Computed values

We ran r2SCAN on the (110) surface of YPaO4 (I41/amd) (3.8 Å film) and found that its average nearest-neighbour interatomic distance is 2.148 Å, its slab thickness between the outermost nuclei is 1.986 Å and its minimum interatomic distance is 2.142 Å.
We ran PET-OMat-S (machine-learned potential) on Cd₃ZnSe₂Te₂ (Cm) and found that its Hill-averaged shear modulus G_H is 16.09 GPa, its modulus of elasticity (Hill average) is 42.62 GPa, its Poisson's ratio (Voigt–Reuss–Hill average) is 0.325, its v_L (polycrystal) is 3.381 km/s, its polycrystalline transverse sound velocity is 1.722 km/s and its Debye temperature from elastic constants is 182.5 K.
We ran PBE0@PBE on a 2D slab of monoclinic gallium telluride (C2/m) (2-layer) and found that its calculated E_g is 2.42 eV. As measured, GaTe (C2/m) has a band gap of 1.67 eV (nanostructure, 4 layers, room-temperature photoluminescence peak).
We ran rev-vdW-DF2 on ordered W₀.₅Mo₀.₅O₃ (Pm) (remark: doubtful) and found that its electron band mass is 0.74 m0.
We ran LDA on a 2D slab of Ge₄NF₄Cl (Cm) (2-layer) (remark: doubtful) and found that its direction-averaged hole mass m_h (harmonic mean) is 2.200 m0.
We ran rev-vdW-DF2 on a sheet of BN (Fmm2) (5 layers) and found that its cleavage energy is 0.32 J m⁻².
We ran PBE on face-centered cubic silver (remark: doubtful) and found that its electronic density of states near the Fermi level (within about 0.2 eV) is 0.260 states/eV per atom.
We ran PET-OMat-S (machine-learned potential) on a neutral Ge vacancy (next to 5 Ge, 3 Hf and 2 Ta) in HfTa₂Ge₆ (C222) (relative to the pure elements, supercell of 36 atoms) and found that its energy of formation is 1.46 eV.
When a neutral Ti vacancy (next to 12 Re and 4 Ti) in Re₂₄Ti₅ (I4̄3m) (29-atom supercell) is calculated with PBEsol, the electronic density of states near the Fermi level (within about 0.4 eV) is 0.742 states/eV per atom.
When PbCdSnTe₃ (P3m1) is calculated with PBEsol, the volume is 30.2 Å³ per atom.
When Ge2SiC (R3m) is calculated with GFN1-xTB (tight binding), the electronic density of states near the Fermi level (within about 0.4 eV) is 0.135 states/eV per atom.
We ran MACE-MPA-0 (machine-learned potential) on Mg₅HgSTeSe₄ (Cm) and found that its Hill-averaged shear modulus G_H is 15.79 GPa, its modulus of elasticity (Hill average) is 42.17 GPa, its maximum zone-centre phonon frequency ω_max of the modelled cell is 302.6 cm⁻¹ and its formation energy referenced to the Cm phases of Mg₅HgSTe₅ and Mg₅HgSSe₅ is 20.94 meV/atom.
When a 2D slab of WSSe (P3̄m1) (4-layer) is calculated with LDA, the calculated E_g is 0.75 eV. Experiment gives WSSe (P3m1) an optical gap of 1.9 eV (film, 1 layer, 0 K, photoluminescence).
We ran LDA on Cl substituting for O (next to 1 Si and 2 Ti) in TiSiO4 (Cmmm) (1 in 16) and found that its calculated largest energy gap near the Fermi level is 0.916 eV and its calculated gap between the highest occupied and lowest unoccupied levels is 0.000 eV.
When Be substituting for Al (site 1 of 7) in Al₇P₂As₅ (R3m) (1/21 substitution) is calculated with r2SCAN, the lattice parameter along the a axis is 3.955 Å, the lattice constant c is 67.93 Å, the average distance from the impurity site to the 4 nearest atoms is 2.284 Å and the change in cell volume per atom is -1.127 %.
When TaTiZnSi (Fmmm) is calculated with AM05 (remark: doubtful: the cell and its end members may not have kept one structure), the formation energy referenced to the Pmmm phases of Ti₂ZnSi and Ta₂ZnSi is -20.03 meV/atom.
We ran rSCAN on a 2D slab of ordered W₀.₅Mo₀.₅Se₂ (C2/m) (2-layer) and found that its EA is 3.94 eV.
When the (110) surface of zinc-blende InP (F-43m) (10.4 Å film) is calculated with PBEsol, the EA is 4.19 eV. Measurements on it find an electron affinity of 4.4 eV ((110) face, derived from the photoelectric threshold).
We ran BLYP on RuIr (112̄0) (P6̄m2) (6.8-Å-thick slab) and found that its electronic density of states near the Fermi level (within about 0.2 eV) is 1.454 states/eV per atom.
We ran PET-OMAD-S (machine-learned potential) on ScTaPb₂Ge₂ (C2) and found that its maximum zone-centre phonon frequency ω_max of the modelled cell is 254.8 cm⁻¹.
We ran r2SCAN on Ta on a lattice site (11-fold site) in omega-titanium (1/36 substitution) and found that its electronic density of states near the Fermi level (within about 0.4 eV) is 1.007 states/eV per atom.
We ran PBEsol on Nb substituting for Ta in TaMo₂N₃ (Pmm2) (25% Nb doping) and found that its electronic density of states near the Fermi level (within about 0.4 eV) is 0.443 states/eV per atom.
When Ga substituting for Si (site 1 of 4) in IrPt3Si4 (Pm) (12.5% Ga) is calculated with PBE, the electronic density of states near the Fermi level (within about 0.4 eV) is 0.215 states/eV per atom.
When TiVO₄ (Cmmm) (+1% biaxial strain in the (001) plane, {001} in the parent tetragonal cell) is calculated with PBE, the electronic density of states near the Fermi level (within about 0.4 eV) is 0.421 states/eV per atom, the near-E_F spin polarization is 92.01 % and the maximum local spin moment is 0.962 μ_B.